Task: estimate the r²SCAN+rVV10 shifted to the HSE06 gap result for GeS [I4/m].
Answer: static index of refraction (electronic only) 2.84, high-frequency dielectric constant 8.08, index of refraction n for 589 nm light 3.25, birefringence in the long-wavelength limit 0.163, birefringence at 589 nm 0.358 and energy at which direct absorption first reaches 1 per micrometre 2.27 eV
Experiment gives GeS (Pnma) a refractive index of 3.5 (single crystal, 298 K, zero-frequency limit, electronic part only) and an electronic permittivity of 14.8 (along c).

Q: What does r²SCAN+rVV10 shifted to the HSE06 gap give for Nb3SCl7 [P3m1]?
A: The static index of refraction (electronic only) is 2.52, the high-frequency dielectric constant is 6.35, the index of refraction n for 589 nm light is 2.26, the birefringence in the long-wavelength limit is 0.398, the birefringence at 589 nm is 0.345 and the energy at which direct absorption first reaches 1 per micrometre is 1.73 eV.